Computed values

| Compound | Space group | Case | Method | Remark | Result | experiment |
|---|---|---|---|---|---|---|
| MgY2O4 | Imma | - | SOGGA11 | - | theoretical widest gap near the Fermi level 4.361 eV; theoretical gap between filled and empty levels 4.361 eV | - |
| LaCrP2O8 | No. 147 | - | HSE06 | - | theoretical widest gap near the Fermi level 5.393 eV; theoretical gap between filled and empty levels 5.393 eV; largest spin moment on one atom 2.852 μB | - |
| BaYAgTe3 | No. 63 | barium-site strontium, 1/6 substitution | DD-r²SCANH | - | theoretical widest gap near the Fermi level 1.786 eV; theoretical gap between filled and empty levels 1.786 eV | - |
| RbO3I | R3m | Ba substituting for Rb, 14.3% Ba | r2SCAN | - | theoretical widest gap near the Fermi level 2.946 eV; theoretical gap between filled and empty levels 0.000 eV | undoped RbO3I (R3m): optical gap = 4.0 eV (at an unstated temperature) |
| Pb4CdSe2Te3 | No. 8 | - | HSEsol | - | theoretical widest gap near the Fermi level 0.981 eV; theoretical gap between filled and empty levels 0.981 eV | - |
| ordered GaTe0.625S0.375 | No. 156 | sulfur-site selenium (site 2 of 3), 1/9 substitution | r²SCAN+D3(BJ) | - | theoretical widest gap near the Fermi level 0.451 eV; theoretical gap between filled and empty levels 0.451 eV | - |
| Cd6ZnSe3Te4 | No. 8 | tellurium-site antimony (site 3 of 4), 8.33% Sb substitution | HSE06 | - | theoretical widest gap near the Fermi level 0.937 eV; theoretical gap between filled and empty levels 0.000 eV | - |
| ordered CuIn0.5Al0.5Se2 | No. 121 | - | HSE06 | - | theoretical widest gap near the Fermi level 1.208 eV; theoretical gap between filled and empty levels 1.208 eV | - |
| Cd5Zn2S4Se3 | No. 160 | - | HSE06 | - | theoretical widest gap near the Fermi level 1.562 eV; theoretical gap between filled and empty levels 1.562 eV | - |
| Li3CuCl4 | R3m | neutral Cu vacancy, 32-atom cell | PBEsol | doubtful: the moment doesn't fit the electron count, so bands are partly filled on this k-mesh | theoretical widest gap near the Fermi level 2.898 eV; theoretical gap between filled and empty levels 0.000 eV | - |
| ordered W0.5Mo0.5Se2 | No. 160 | selenium-site phosphorus (site 4 of 4), 1/16 substitution | HSE06 | - | theoretical widest gap near the Fermi level 0.818 eV; theoretical gap between filled and empty levels 0.000 eV | W0.5Mo0.5Se2 (monolayer, P63/mmc): optical gap = 1.57 eV (monolayer, 300 K, photoluminescence) |
| indium monoantimonide | No. 156 | indium-site erbium, 1/18 substitution | HSE06 | - | theoretical widest gap near the Fermi level 0.481 eV; theoretical gap between filled and empty levels 0.481 eV; net spin moment of the cell 3 μB; largest spin moment on one atom 3.023 μB | undoped InSb (ZnS type, F-43m): band gap = 0.17 eV (298 K) |
| Pb5CdSe3Te3 | No. 25 | lead-site antimony (site 3 of 5), 1/10 substitution | HSE06 | - | theoretical widest gap near the Fermi level 0.623 eV; theoretical gap between filled and empty levels 0.000 eV | - |
| Ge5Si11 | Cm | Pb substituting for Si (site 11 of 11), 1 in 22 | optB88-vdW | - | theoretical widest gap near the Fermi level 0.564 eV; theoretical gap between filled and empty levels 0.564 eV | - |
| spinel cadmium indium oxide | No. 227 | indium-site gallium, 1/16 substitution | DD-RSH-CAM | - | theoretical widest gap near the Fermi level 3.641 eV; theoretical gap between filled and empty levels 3.641 eV | - |
| K2NaFeO3 | Cmme | As substituting for O (next to 1 Fe), 1 in 12 | r²SCAN+rVV10 | doubtful | theoretical widest gap near the Fermi level 0.866 eV | - |
| BaSrBiAt | No. 160 | neutral strontium vacancy, 28 atoms/cell | r2SCAN | - | theoretical widest gap near the Fermi level 0.952 eV; theoretical gap between filled and empty levels 0.489 eV | - |
| Al3PSb2 | P3m1 | - | HSE06 | - | theoretical widest gap near the Fermi level 0.970 eV; theoretical gap between filled and empty levels 0.970 eV | - |
| BiIn3Sb2Te9 | P1 | neutral Bi-on-In antisite (site 1 of 3), 30-atom cell | HISS+SOC | - | theoretical widest gap near the Fermi level 0.361 eV; theoretical gap between filled and empty levels 0.361 eV | - |
| ordered Ba0.5Sr0.5Ga2O4 | No. 162 | neutral oxygen vacancy (4-fold site), 42 atoms/cell | r2SCAN | - | theoretical widest gap near the Fermi level 3.086 eV; theoretical gap between filled and empty levels 3.086 eV | - |
| Sr2AlO3H | No. 107 | neutral strontium vacancy (next to 4 H and 5 O), 35 atoms/cell | PBEsol | doubtful: the moment doesn't fit the electron count, so bands are partly filled on this k-mesh | theoretical widest gap near the Fermi level 4.143 eV; theoretical gap between filled and empty levels 0.000 eV | - |
| Sr3Ga3Ge2NbO14 | No. 150 | gallium-site cobalt, 1/6 substitution | r²SCAN+rVV10 | - | theoretical widest gap near the Fermi level 1.224 eV; theoretical gap between filled and empty levels 1.224 eV | - |
| CuFeBr2I2 | No. 1 | - | B3LYP | - | theoretical widest gap near the Fermi level 2.212 eV; theoretical gap between filled and empty levels 2.212 eV; largest spin moment on one atom 3.822 μB | - |
| Sb2AsS2 | No. 12 | sulfur-site zinc (3-fold site), 12.5% Zn substitution | r²SCAN+D3(BJ) | - | theoretical widest gap near the Fermi level 0.413 eV; theoretical gap between filled and empty levels 0.413 eV | - |
| phenacite-type trigermanium tetranitride | - | - | revPBE0 | - | theoretical widest gap near the Fermi level 4.512 eV; theoretical gap between filled and empty levels 4.512 eV | - |
| Ba2HFBr2 | No. 115 | bromine-site chlorine, 1/8 substitution | r2SCAN | - | theoretical widest gap near the Fermi level 4.306 eV; theoretical gap between filled and empty levels 4.306 eV | - |
| Zn2SnSe4 | No. 121 | tin-site antimony, 1/5 substitution | HSE06 | - | theoretical widest gap near the Fermi level 0.859 eV; theoretical gap between filled and empty levels 0.598 eV; net spin moment of the cell 1 μB; largest spin moment on one atom 0.146 μB | - |
| TaVO5 | Pnma | Zn substituting for V, 1 in 4 | HSE06 | doubtful | theoretical widest gap near the Fermi level 1.071 eV | - |
| K2CdAsH | No. 11 | - | r²SCAN+D3(BJ) | - | theoretical widest gap near the Fermi level 1.406 eV; theoretical gap between filled and empty levels 1.406 eV | - |
| Ca2LaFeO6 | No. 148 | - | optPBE-vdW | not the ground state | theoretical widest gap near the Fermi level 0.594 eV; theoretical gap between filled and empty levels 0.594 eV | - |
| Hf2Zr2VS10 | C2/m | - | HSE06+D3(BJ) | - | theoretical widest gap near the Fermi level 0.924 eV; theoretical gap between filled and empty levels 0.924 eV; largest spin moment on one atom 1.089 μB | - |
| KInP | C2/m | Sr substituting for K, 1 in 12 | HSE06 | - | theoretical widest gap near the Fermi level 0.892 eV; theoretical gap between filled and empty levels 0.000 eV | - |